crystal	space group	case	experimental value	theory	remark	net magnetization [μB/atom]
CrGe$_2$MoTe$_6$	-	atomically thin sheet, uniaxial strain of +0.5% in the sheet plane, transverse to the shortest primitive vector	-	DFT-HSE06	-	0.6
GaNi$_3$Zr$_2$	#194	-	-	DFT-PBE	-	0.0
D03 Fe3Ga	Fm-3m	-	-	DFT-PBEsol	-	1.5
MnFeNi6	P4/mmm	+3% uniaxial strain along [001], other dimensions held	-	DFT-PBE	-	1.2
Co$_3$Mn	#221	-	Co0.75Mn0.25 (alloy, Fm-3m): saturation moment per atom 0.5 μB (magnetisation)	DFT-PBEsol	doubtful	0.3
BiFe$_2$O$_6$Sc	#146	-3% (0001) biaxial strain	-	DFT (LDA)	-	0.6
C$_6$Cs$_2$LiMnN$_6$	#225	-2% strain applied along the [110] axis	-	DFT-PBE	-	0.1
Rh3Co3Al2	P-6m2	-	-	revPBE	-	0.7
SrMnSbF	P4/nmm	+3% uniaxial strain along [001]	-	RPBE	-	0.0
silver cobalt oxide	#123	-	-	DFT (LDA)	not the ground state	0.8
GdAgCl4	Pbcn	-	-	PBE+U	-	1.2
Co2Pd	Immm	+3% biaxial strain in the (001) plane	-	DFT-PBEsol	-	1.3
Co$_5$Pd$_2$Pt$_3$	#10	(010)-layered antiferromagnetic order	-	DFT-PBEsol	-	0.0
CuMnO$_2$	#2	at a pressure of 4.5 GPa	-	r²SCANh	-	0.0
B$_4$Fe$_7$Mn	#35	-	-	DFT-r2SCAN	-	1.5
BiO$_6$Sc$_2$Ti	#155	at a pressure of 6 GPa	-	DFT-r2SCAN	-	0.1
NiAs-type chromium antimonide	#194	+2% [11$\bar{2}$0] uniaxial strain, lateral dimensions fixed	-	DFT-PBE	-	1.4
Co5Ge2Si3	C2/m	-	-	DFT-r2SCAN	doubtful: it relaxed to a cell whose proportions differ from the given one's by over 8%	0.5
MgNiSe$_2$	#8	-	-	DFT-PBE	-	0.1
gupeiite (triiron silicide)	-	at a pressure of 5 GPa	Fe3Si (Fm-3m) at ambient pressure: net moment 1.2 μB/atom (roughly)	WC	-	1.2
MnV3O6F2	Amm2	-	-	PBE+U	-	0.7
BaCo$_4$P$_{12}$	#204	-	-	DFT-PBE	-	0.0
CrF$_7$K$_3$	#127	-	-	DFT-PBE	-	0.2
CoRhRu	#156	-	-	PW91	-	0.4
AlFeLa$_2$O$_6$	#12	-	-	RPBE	-	0.5
Sc2Co2Ni	Cmce	-	-	DFT-PBE	-	0.0
CoIrRuW	#47	same cell size and shape as NbRuIrCo	-	DFT-r2SCAN	-	0.0
LiNa$_3$O$_{16}$V$_8$	#6	-	-	PBE+U	-	0.4
gadolinium cuprate	#139	-1.5% [001] uniaxial strain, lateral dimensions fixed	-	DFT-PBE	-	2.0
MnZn$_3$	#221	-	-	DFT-r2SCAN	not the ground state	0.8
tapiolite iron(II) tantalate	-	magnetic ordering: ferromagnetic	-	DFT-PBEsol	-	0.4
CoBr2	P-3m1	spins ferromagnetic	-	rev-vdW-DF2	-	1.0